DFT results

NiLi [Pm-3m] was studied in HSE06 (remark: without LO-TO splitting), where its highest phonon wavenumber at q = 0 (without LO–TO splitting) equals 422 cm⁻¹.
Ag₈CuNi [Cmmm] (+3% (001) biaxial strain) was studied in r2SCAN, where its a-axis lattice constant equals 4.169 Å, its b-axis length equals 20.16 Å, its c-axis lattice parameter equals 3.863 Å, its volumetric mass density equals 10.08 g/cm^3, its ⟨d_NN⟩ equals 2.720 Å and its shortest bond length from Cu to its first coordination sphere equals 2.638 Å.
HfGe [Cmcm] was studied in PBEsol, where its electron-phonon coupling constant λ equals 0.268 and its conduction-electron mean free path at 300 K equals 10.27 nm.
WSSe [R3m] was studied in r2SCAN+D3(BJ) (remark: without LO-TO splitting), where its highest phonon wavenumber at q = 0 (without LO–TO splitting) equals 424 cm⁻¹. When WSSe (Janus 2H-type monolayer, P3m1) is measured, the highest zone-centre phonon is 420 cm⁻¹ (monolayer, 298 K, Raman).